Calculated properties

r2SCAN+rVV10 run on Ba2Lu2O5 (Ima2, orthorhombic) finished: D_calc = 7.35 g/cm^3, energy relative to competing phases = 49 meV/atom, cohesive energy of the solid = 6.48 eV atom⁻¹
r2SCAN meta-GGA run on orthorhombic LaFeO3 (Pnma), (121) surface (remark: perhaps lowered by a distortion) finished: γ_surf = 1.09 J/m2
r2SCAN+D4 run on ScSb24As7S48 (Cm, monoclinic) finished: bulk modulus B = 25 GPa
r2SCAN meta-GGA run on Sc5Ni4Si6 (Immm), interstitial Cl finished: single-atom chlorine binding energy in the host = -0.61 eV, V(host + one Cl atom) − V(host) = 22.3 Å3, change in total magnetic moment of the cell on adding one Cl atom = 0.00 μB
r2SCAN meta-GGA run on zircon (ZrSiO4), neutral vacancy on the oxygen sublattice (V_O) finished: vacancy-induced change in total magnetic moment = 0.00 μB
r2SCAN meta-GGA run on Y7Ag3 (P6_3mc, hexagonal) finished: ΔE_f = -0.16 eV atom⁻¹
r2SCAN meta-GGA run on HgV4O10 (C2/m) finished: shear modulus = 34 GPa, Young's modulus E = 87 GPa
r2SCAN meta-GGA run on V3CSe(130) surface (Cmcm, orthorhombic) finished: γ_surf = 1.08 J/m2
r2SCAN+rVV10 run on LaAg4Cd8 (I4/mmm, tetragonal) finished: net magnetization = 0.00 Bohr magnetons per atom
r2SCAN meta-GGA run on Y3CdN (Imma) finished: ΔE_f = -1.01 eV atom⁻¹
r2SCAN meta-GGA run on NiPd2F9 (P321, trigonal) finished: net magnetization = 0.08 Bohr magnetons per atom
HSE06 hybrid DFT run on FeGa8(BF3)(BF4)7 (P1, triclinic) finished: calculated band-gap energy = 2.24 eV
r2SCAN+rVV10 run on Ag8Hg4Ge3NbTe8S8 (C2) finished: ΔE_f = -0.20 eV atom⁻¹
r2SCAN+rVV10 run on ordered Ge0.5Si0.5O2 (P3_121, trigonal) finished: ΔE_f = -2.42 eV atom⁻¹
r2SCAN+rVV10 run on ZrTiAs (I4/mmm, tetragonal) finished: bulk modulus B = 148 GPa
the study of adsorption in BEEF-vdW (on RPBE's structures) run on SmZn2Ga2(001) surface (I4/mmm, tetragonal) finished: σ_BEEF-vdW(ΔE_ads(C)) = 0.28 eV
r2SCAN meta-GGA run on Sr2PdO3 (Immm, orthorhombic), neutral vacancy on the oxygen sublattice (V_O) finished: vacancy-induced change in total magnetic moment = 0.00 μB
the study of a defect (r2SCAN+rVV10, along one configuration coordinate) run on Ag2SiSe3 (Cmc2_1, orthorhombic), zinc substituting for silicon (Zn_Si) finished: defect electron-phonon coupling strength (Huang-Rhys S) = 189.7
r2SCAN meta-GGA run on TiMn2B4 (Immm, orthorhombic) finished: shear modulus = 220 GPa, Young's modulus E = 506 GPa
r2SCAN meta-GGA run on BaBe(PO4)F (Cc, monoclinic) finished: D_calc = 4.34 g/cm^3, energy relative to competing phases = -19 meV/atom, cohesive energy of the solid = 5.86 eV atom⁻¹ [measured: BaBe(PO4)F (babefphite, P1): density = 4.325 g/cm³ (calculated from cell, X-ray cell)]
HSE06 hybrid DFT run on Na4MgSi2Se6 (C2, monoclinic) finished: calculated band-gap energy = 3.76 eV [measured: band gap = 2.85 eV (monoclinic)]
r2SCAN+rVV10 run on LaCoGe3 (I4mm, tetragonal) finished: D_calc = 7.52 g/cm^3, energy relative to competing phases = -57 meV/atom, cohesive energy of the solid = 4.88 eV atom⁻¹, total density of states (TDOS) at E_F = 0.35 per eV per atom
r2SCAN meta-GGA run on HgBeS2 (I-42d, tetragonal) finished: cell volume per atom = 19.2 Å^3/atom
r2SCAN meta-GGA run on TaRe (Pm-3m, cubic) finished: D_calc = 18.84 g/cm^3, cohesive energy of the solid = 8.26 eV atom⁻¹, total density of states (TDOS) at E_F = 0.207 per eV per atom
r2SCAN meta-GGA run on Co2Ni2Cu (P-3m1, trigonal) (remark: the magnetic order is undecided) finished: net magnetization = 0.00 Bohr magnetons per atom
HSE06 hybrid DFT run on WSeS (P-3m1, trigonal) finished: calculated band-gap energy = 1.35 eV [measured: WSeS (P3m1): optical gap = 1.9 eV (film, 1 layer, 0 K, photoluminescence)]
HSE06 hybrid DFT run on CuPtPS2 (Cmc2_1, orthorhombic) finished: calculated direct gap E_g^dir = 1.26 eV, calculated band gap with SOC = 0.71 eV
r2SCAN+U+rVV10 run on orthorhombic YVO3(001) surface finished: γ_surf = 1.87 J/m2
r2SCAN meta-GGA run on CsBaAsS4 (Pnma, orthorhombic) finished: D_calc = 3.68 g/cm^3, energy relative to competing phases = -35 meV/atom, cohesive energy of the solid = 3.75 eV atom⁻¹
r2SCAN meta-GGA run on Zr3N(10-13) surface (P6_3/mmc, hexagonal) finished: vacuum work function = 3.88 eV
r2SCAN+rVV10 run on Fe3Ni3B2 (P2_1, monoclinic) finished: net magnetization = 1.03 Bohr magnetons per atom
r2SCAN meta-GGA run on SrMg4In8(110) surface (I4/mmm, tetragonal) finished: γ_surf = 0.60 J/m2